Calculated properties

Calculations on the (11-20) surface of LaZnAsN [R3m] (7.9 Å film) with AM05 (remark: doubtful: it includes the strain energy of another functional's geometry) yield a surface energy of 0.81 J/m2.
Calculations on Mg4Te3SO16 [P-43m] with SevenNet-l3i5 (machine-learned potential) yield an energy of formation of -1.50 eV/atom.
With PBEsol, we obtain for In3Se4 [C2/m] (remark: without LO-TO splitting) a top optical phonon of 190 cm-1.
Calculations on N_S (site 1 of 2) in In3S2Se2 [R3m] (substitution level 1/8) with r2SCAN+D3(BJ)-ATM+SOC yield a density of states within about 0.4 eV of the Fermi level of 0.227 states/eV per atom.
Calculations on AgCd4CuGa2Se8 [Pm] with HSE06 yield an energy of mixing from AgCd2GaSe4 and CuCd2GaSe4 in the Pmn21 structure of 3.022 meV/atom.
Calculations on C4HfMoTi2 (010) [C2/m] (4.6 Å thick film) with r2SCAN yield a density of states within about 0.2 eV of the Fermi level of 0.428 states/eV per atom.
With r2SCAN+SOC, we obtain for AuMg4Zn3 [R-3m] a density of states within about 0.2 eV of the Fermi level of 0.282 states/eV per atom.
Calculations on the (110) surface of CoNiAs [F-43m] (7.6 Å film) with LDA yield a work function of 5.01 eV.
With PBEsol, we obtain for ordered Zr0.5Ti0.5MoC2 (010) [C2/m] (6.2 Å thick film) a surface energy of 3.11 J/m2.
With LDA, we obtain for Ti2VGe6 [C222] a density of states within about 0.4 eV of the Fermi level of 0.432 states/eV per atom.
With PBEsol, we obtain for ordered Sr2Au3Al0.5Ga0.5 [Fmm2] a density of states within about 0.4 eV of the Fermi level of 0.525 states/eV per atom and a highest zone-centre vibration of the computed cell of 299.2 cm⁻¹.
Calculations on Ag2BrCl2Cs [Cmcm] with r2SCAN yield a volume of 31.9 Å³/atom.
Calculations on Si_Al (site 1 of 2) in Al3Ru5Ta2 [P-1] (substitution level 1/9) with mBEEF yield a density of states within about 0.4 eV of the Fermi level of 0.323 states/eV per atom.
Calculations on GaHfV [P4/nmm] with PBEsol yield a density of states within about 0.2 eV of the Fermi level of 0.857 states/eV per atom.
With BEEF-vdW, we obtain for the (11-20) surface of BaNi3 [R-3m] (12.2 Å film) a work function of 3.17 eV.
Calculations on Ca2IrZn6 (0001) [P-3m1] (6.0 Å thick film) with vdW-DF-C09 (remark: doubtful: it includes the strain energy of another functional's geometry) yield a surface energy of 1.41 J/m2.
With PBEsol, we obtain for Co4RhRu2 [Cm] a volume of 11.8 Å³/atom.
With HSE06, we obtain for Ta_Ag in stannite-type Ag2S4SnZn (substitution level 1/10) a theoretical widest gap near the Fermi level of 1.096 eV and a theoretical gap between filled and empty levels of 1.096 eV.
Calculations on MgYAu4Zn2 [R-3m] with MACE-MPA-0 (machine-learned potential) yield an elastic constant C44 of 20.46 GPa, a Poisson's ratio (Hill average) of 0.388, a longitudinal speed of sound in a polycrystal of 2.885 km/s, a transverse speed of sound in a polycrystal of 1.234 km/s and an elastic Debye temperature of 156.3 K.
Calculations on BiRuSb [P21/c] with HSE12s yield a theoretical band gap of 0.30 eV.
With PBEsol, we obtain for V_Pt⁰ (next to 12 Pt) in MoPt3 [P4/mmm] (calculated in a cell of 36 atoms) a density of states within about 0.4 eV of the Fermi level of 0.855 states/eV per atom.
Calculations on Br_O (4-fold site) in O2Pb [Pnma] (substitution level 1/16) with HSE06 yield a density of states within about 0.4 eV of the Fermi level of 0.063 states/eV per atom.
Calculations on MgO3Pd [R-3] with TM yield a mean electron mass of 1.77 m_e.
With HSE06, we obtain for the (110) surface of Hf2MoPd [Fm-3m] (4.6 Å film) (remark: doubtful) a work function of 4.06 eV.
Calculations on a sheet of VTe2 [R3m] (2 layers) with LDA yield a work function of 5.23 eV. In the lab, VTe2 (P-3m1) shows a work function of 4.7 eV (film, 1 layer, (001) face, 300 K, synchrotron photoemission).
Calculations on V_Mn⁰ in CMn6N2 [P-31m] (calculated in a cell of 27 atoms) with r2SCAN yield a density of states within about 0.4 eV of the Fermi level of 0.523 states/eV per atom, a spin polarisation near the Fermi level of -12.06 %, a net spin moment of the cell of 43.17 μB and a largest spin moment on one atom of 3.014 μB.
Calculations on CaGeO4Pb [Fdd2] with r2SCAN yield a volume of 14.9 Å³/atom.
With PET-MAD-S 1.6 (machine-learned potential), we obtain for Au_Si in beta-MoSi2 (substitution level 1/18) a substitution energy of 1.70 eV.
With HSE06, we obtain for PtRhScY (110) [P4mm] (7.0 Å thick film) (remark: doubtful) a density of states within about 0.2 eV of the Fermi level of 0.542 states/eV per atom.
With PBEsol, we obtain for V_In⁰ in InPt3 [P63/mmc] (calculated in a cell of 24 atoms) a density of states within about 0.4 eV of the Fermi level of 0.841 states/eV per atom.
With PBEsol, we obtain for Ca2AuCuP2 [P-6m2] (remark: doubtful: the average over energy may be far from the value at the Fermi level itself, and can even change the other way) a density of states within about 0.4 eV of the Fermi level of 0.268 states/eV per atom.
Calculations on GePd2 (100) [I4/mmm] (13.9 Å thick film) with r2SCAN yield a theoretical band gap of 0.00 eV.